DFT results

LDA gives the (11-20) surface of scandium zinc indium oxide ScZnInO4 in R3m, rhombohedral (5.2 Å thick) (remark: doubtful: it includes the strain energy of another functional's geometry) a surface energy of 1.3 J/m².
EAM (force field) gives TiCoPtAl in Pmmm (remark: doubtful: it relaxed to a cell whose proportions differ from the given one's by over 8%) a bulk modulus of 172 GPa.
r2SCAN predicts that the (010) PZT 50/50 surface in Amm2, orthorhombic (8.0 Å thick) has an electron affinity of 2.5 eV.
MACE-MPA-0 (machine-learned potential) predicts that the (11-20) CdZnSeTe surface in P3m1, trigonal (4.3 Å thick) has a surface energy of 0.2 J/m².
WC gives β1-NiZn a density of states within about 0.2 eV of the Fermi level of 0.315 states/eV per atom.
r2SCAN gives a S_N center (next to 4 Ga) in Ga3AlN2P2 in Cm, monoclinic (1-in-8 replacement) a substitution energy of 0.0 eV.
PBEsol gives the (11-20) surface of magnesium scandium gallium oxide MgScGaO4 in R3m, rhombohedral (6.6 Å thick) an electron affinity of 2.7 eV.
PBE0@PBE gives a sheet of 2H β-gallium selenide (number of layers: 3) a calculated band gap of 2.7 eV. When GaSe (P63/mmc) is measured, the band gap is 3.5 eV (film, doped, 1 layer, 77 K, scanning tunnelling spectroscopy).
vdW-DF-cx predicts that a sheet of carbon in R-3m, rhombohedral (number of layers: 3) has a cleavage energy of 0.8 J/m².
HSE06@PBE gives the (001) surface of YNbO4 in P2/c (5.3 Å film) a calculated band gap of 6.1 eV. As measured, bulk YNbO4 (monoclinic fergusonite, C2/c) has a band gap of 4.55 eV (powder, UV-vis diffuse reflectance).
r2SCAN gives the tantalum tungsten titanium silicide Ta2WTiSi4 in Pmm2, orthorhombic a lattice constant a of 3.011 Å, a lattice constant b of 7.881 Å and a lattice constant c of 5.171 Å.
PBE+D3(BJ) gives a neutral V_Sn center (site 1 of 2) in a sheet of tin lead oxide Sn3PbO4 (32-atom simulation cell) a net spin moment of the cell of 2 μB and a largest spin moment on one atom of 0.433 μB.